C3H8ClNO2 (P212121): calculated and measured properties

Volume: experiment: 10.90 Å³/atom (diffraction) | calculated: r²SCAN+rVV10 10.26 Å³/atom